With LDA, we obtain for Pb4Se5Sn in I4/mmm a cell volume per atom of 28 Å^3/atom.
With PET-OMat-S (machine-learned potential), we obtain for KInP2S7 in C2 (-1.5% biaxial strain in the (001) plane) a cell volume per atom of 26 Å^3/atom. When unstrained KInP2S7 (C2) is measured, the volume is 24.74 Å³/atom (diffraction).